Calculated properties

compound & symmetry & method & mean atomic volume [Å^3/atom] & experimental value \\
\hline
sodium magnesium hydride & R-3c & r²SCAN & 11.0 & NaMgH3 (Pnma): volume = 11.38 Å³/atom (diffraction) \\
LaTaC2 & R-3m & r²SCAN & 14.6 & - \\
CsAu4Sn4 & P3m1 & GGA-PBE & 28.6 & - \\
Sr4P6N12Se & I-43m & r²SCAN & 15.2 & - \\
scandium oxybromide & Pmmn & r²SCAN+rVV10 & 20.1 & volume = 20.36 Å³/atom (293 K, diffraction) \\
Nb3S4 & P6_3/m & GGA-PBE & 19.5 & - \\
CsThAu4 & P6/mmm & r²SCAN+rVV10 & 28.2 & - \\
yttrium sulfide & R-3c & r²SCAN+rVV10 & 25.1 & Y2S3 (P21/m): volume = 23.57 Å³/atom (293 K, diffraction) \\
Ac2Pt & Pnma & r²SCAN & 39.5 & - \\
Mg4PCl5 & C2/m & r²SCAN+rVV10 & 21.0 & - \\
Mg2GeSe4 & I-4 & r²SCAN+rVV10 & 25.8 & - \\
DyNiOsSi2 & I-4m2 & r²SCAN & 15.6 & - \\
LuNi4Ga2 & P4_2/mnm & r²SCAN & 13.6 & - \\
beta-manganese dioxide & - & r²SCANh & 9.1 & volume = 9.21 Å³/atom (diffraction) \\
KLi3SiO4 & I4_1/a & r²SCAN & 10.9 & - \\
Rb2Yb5Si12 & Immm & r²SCAN+rVV10 & 21.0 & - \\
CuZrTe2 & P-3m1 & r²SCAN+rVV10 & 23.1 & - \\
Cs3Mg(PH2)2(PO4) & P-1 & r²SCAN & 22.6 & - \\
lithium zinc thiophosphate & I-4 & r²SCAN & 21.4 & volume = 20.96 Å³/atom (diffraction) \\
TlCuWS4 & I-4 & r²SCAN+rVV10 & 23.8 & - \\
Zr3Nb2Ga4 & P63/mcm & r²SCAN & 18.1 & - \\
melilite-type Ca2ZnSi2O7 & - & r²SCAN & 12.7 & volume = 12.80 Å³/atom (diffraction) \\
Ca2ErCuH2 & P4mm & r²SCAN & 19.9 & - \\
Cs2Zr11NbTe8 & Pmma & r²SCAN & 30.6 & - \\
Cu3GeS3Cl & R3m & r²SCAN & 19.4 & - \\
RePt2 & I4/mmm & GGA-PBE & 15.3 & - \\
KNa3FeH6 & R-3m & r²SCAN & 14.2 & - \\
KRhIn3 & Pm-3m & r²SCAN & 27.8 & - \\
Ag2Hg2Cd & P-3m1 & r²SCAN+rVV10 & 19.7 & - \\
CuPt-ordered GaAs0.5P0.5 & - & optB86b-vdW & 21.8 & - \\
Sc2CF2 & P-3m1 & r²SCAN & 12.6 & - \\
ThNI & P4/nmm & r²SCAN+rVV10 & 26.1 & - \\